Simulation summary

formula, symmetry, experimental value, functional, atomic volume [Å3/atom]
B3KO9Zn4, P2/c, volume = 12.70 Å³/atom (diffraction), SCAN, 13
tetragonal triuranium silicide, -, volume = 19.77 Å³/atom (diffraction), SCAN, 18
rocksalt dysprosium monoarsenide, -, volume = 24.14 Å³/atom (diffraction), LAK, 25
Pb4V2O4(Se2O5)(SeO3)4, Fdd2, "volume = 15.07 Å³/atom (296 K, diffraction)", r2SCAN+rVV10, 15
cubic boron monoarsenide, F-43m, volume = 13.63 Å³/atom (diffraction), HSE06+D3, 13
SrO2 (strontium dioxide), I4/mmm, volume = 13.76 Å³/atom (diffraction), MS2, 14
D022 niobium trialuminide, I4/mmm, -, DFT-LDA, 15
θ-Fe4Al13, C2/m, -, rev-vdW-DF2, 14